Simulation summary

compound  space group  system  method  result  lab value
Sc₂Ni₃Zn(101̄0) surface  P6₃/mmc  8.6 Å film  r²SCAN+rVV10  specific surface energy 2.10 J/m²  -
PuOCl (plutonium oxychloride)  P4/nmm  -  r2SCAN  atomic volume 18.1 Å³/atom  volume 18.22 Å³/atom (diffraction)